## In₂SeS in #31
HSE results
unit-cell parameter a: 4.041 angstrom
lattice parameter b: 10.74 angstrom
lattice parameter c: 4.966 angstrom
density: 5.248 g cm⁻³
average nearest-neighbor distance ⟨d_NN⟩: 2.577 angstrom
closest atom–atom distance: 2.518 angstrom

## L12 VCo₃
MACE-MPA-0 (machine-learned potential) results
average volume per atom: 11.0 Å³/atom
experimental value: VCo3 (P6/mmm): volume = 11.21 Å³/atom (diffraction)

## L12 Pt₃Al
AM05 results
density of states within about 0.4 eV of the Fermi energy: 0.617 states/eV per atom

## (010)-oriented AgH₃NBr surface in #11, d_slab = 14.8 Å
r2SCAN+D3(BJ)-ATM results
ionisation energy: 5.42 eV

## (001)-oriented tetragonal GdNbO₄ surface, d_slab = 5.5 Å
r²SCAN results
largest on-site spin moment: 6.752 μB

## MgGeP2O8 in C2/m, neutral Mg-on-Ge antisite, 48-atom cell
HISS results
calculated widest DOS gap near the Fermi level E_F: 4.638 eV
calculated energy gap between occupied and unoccupied states: 1.755 eV
net magnetic moment of the simulation cell (spin only): 2 μB
largest on-site spin moment: 0.545 μB

## In2Ga2N3As in R3m, (11-20) surface, 5.3 Å film
r2SCAN+D3(BJ)-ATM results
ionisation energy: 5.14 eV

## (010)-oriented Ba₂In₂Bi₂P surface in #12, d_slab = 4.3 Å
GGA-PBEsol results
surface energy: 0.56 J m⁻²

## Ti₂Ru₃RhAl₂ in #25, substitutional Ni on the Ru site (next to 2 Al, 2 Rh, 4 Ru and 6 Ti), 1/12 substitution
r2SCAN+rVV10 results
density of states within about 0.4 eV of the Fermi energy: 0.281 states/eV per atom

## SrCaRu₂Pb₄O₁₂ in #2
r²SCAN results
density of states within about 0.4 eV of the Fermi energy: 0.211 states/eV per atom
spin polarisation near the Fermi level: 72.54 %
largest on-site spin moment: 1.627 μB
mixing energy relative to SrRuPb₂O₆ and CaRuPb₂O₆ in the P21/c structure: 7.191 meV per atom

## (110)-oriented AgCu₃ surface in #123, d_slab = 9.5 Å
HSE03 results
remark: doubtful
work function: 4.26 eV

## CaH₂PbO₂Br₂ in #8, substitutional N on the O site (3-fold site), 1/8 substitution
PBE0 results
calculated energy gap between occupied and unoccupied states: 2.837 eV
net magnetic moment of the simulation cell (spin only): 1 μB

## Cd3ZnS2Se2 in Amm2, neutral Cd vacancy (next to 4 S and 2 Se), 32-atom cell
TASK results
remark: doubtful: the moment doesn't fit the electron count, so bands are partly filled on this k-mesh
net magnetic moment of the simulation cell (spin only): 0.978 μB
largest on-site spin moment: 0.279 μB

## Lu₃Sc₃Al₂N in #42
GGA-PBEsol results
speed of sound (longitudinal, polycrystalline): 4.766 km s⁻¹
transverse wave speed c_T in a polycrystalline solid: 2.863 km s⁻¹
Debye temperature derived from elastic moduli: 346.4 K

## (112̄0)-oriented HfZr₂SiC₄ surface in #156, d_slab = 5.2 Å
vdW-DF2 results
ionisation energy: 3.73 eV

## Ti2MoMn3 in P4/mmm, (110) surface, 4.2 Å film
GGA-PBEsol results
work function: 4.44 eV